Simulation summary

monoclinic MgFeO2 (C2/m) by r2SCAN (remark: not the ground state) -> calculated electronic band gap 0.0 eV
DyNbS4 (I-4m2), at 3 GPa by LDA (remark: doubtful) -> electronic density of states near the Fermi level (within about 0.2 eV) 1.999 states/eV per atom
tetragonal GeBi2Se2Te2 (I-4m2) by MS2 (remark: doubtful: it includes the strain energy of another functional's geometry) -> ΔH_f -0.1 eV atom⁻¹
monoclinic Mg2CdZnSe4 (Pm), [100] axis strained uniaxially by +2% by revPBE -> volume per atom 28 Å3/atom
trigonal In2Ga2Se3Te (P3m1) by SevenNet-0+D3(BJ) (machine-learned potential) -> ΔH_f -0.5 eV atom⁻¹
rock-salt BaSe (Fm-3m) by PBEsol (remark: without LO-TO splitting) -> highest phonon wavenumber at q = 0 (without LO–TO splitting) 107 cm⁻¹ [measured: highest zone-centre phonon 100 cm⁻¹ (infrared reflection TO mode)]
orthorhombic FeCoPdCu (Pmmm) by BLYP -> electronic density of states near the Fermi level (within about 0.2 eV) 0.825 states/eV per atom, average Fermi velocity 3.062 10⁵ m/s, spin polarization near the Fermi level -62.30 %, largest local magnetic moment (spin contribution) 2.863 μ_B
Ba3RhNbO7 (I4mm), +1.2% biaxial strain in the (100) plane by MACE-MPA-0 (machine-learned potential) -> volume per atom 16 Å3/atom
tetragonal Mg3ZnO4 (P4/mmm) by PBEsol -> calculated minimum direct band gap 3.501 eV
rhombohedral YSc2Ga2N5 (R-3m) by MACE-MPA-0 (machine-learned potential) (remark: without LO-TO splitting) -> highest phonon wavenumber at q = 0 (without LO–TO splitting) 587 cm⁻¹
tetragonal SrPbTi2O6 (I-42m), under biaxial strain of +1% in the (001) plane, other dimensions fixed by PET-OMAD-S (machine-learned potential) -> strain energy 2.679 meV atom⁻¹, average in-plane stress (tensile positive) 3.639 GPa
AlInSb2 (P-4m2), -0.75% uniaxial strain along [001] by PBE -> calculated minimum direct band gap 0.750 eV
cubic YTi3N4 (Pm-3m) by PET-OMat-S (machine-learned potential) (remark: without LO-TO splitting) -> highest phonon wavenumber at q = 0 (without LO–TO splitting) 678 cm⁻¹
cubic Mg3Bi (Pm-3m) by LDA (VWN) (remark: doubtful) -> average Fermi velocity 9.959 10⁵ m/s
tetragonal Sc2PbZrO6 (P4/mmm) by SevenNet-0 (machine-learned potential) -> volume per atom 13 Å3/atom
rhombohedral CdZnAsCl (R3m) by TPSS (remark: doubtful: it includes the strain energy of another functional's geometry) -> ΔH_f -0.4 eV atom⁻¹
tetragonal GaAlP2 (P-4m2), [100] axis strained uniaxially by +1.5% by CHGNet 0.3.0 (machine-learned potential) -> volume per atom 21 Å3/atom
cubic LiAlPtSn (F-43m) by PBEsol -> ΔH_f -0.6 eV atom⁻¹
orthorhombic SmCo9NiAu3 (Fmm2) by PBE -> lattice parameter a 11.58 Å, lattice parameter b 11.77 Å, unit-cell parameter c 11.72 Å
trigonal YScGaN3 (P3m1), using the YScInN3 cell parameters by PBEsol -> mean nearest-neighbor separation 2.303 Å, average of the 6 shortest interatomic distances from the Ga site 2.271 Å
zinc-blende MgSe (F-43m) by PBEsol -> volume per atom 26 Å3/atom
monoclinic Co2Pd4Ge2Si (Pm) by PET-OMat-S (machine-learned potential) -> lowest optical-branch frequency at the BZ center (negative for an imaginary mode) 71.63 cm⁻¹
rhombohedral CdSnBr6 (R3) by PBE+D3(BJ) -> stiffness matrix element C33 18.97 GPa, stiffness matrix element C44 4.58 GPa, Poisson's ratio (Hill) 0.275
trigonal La2YLuO6 (P3m1), under biaxial strain of -3% in the (0001) plane, other dimensions fixed by B3LYP -> calculated minimum direct band gap 5.544 eV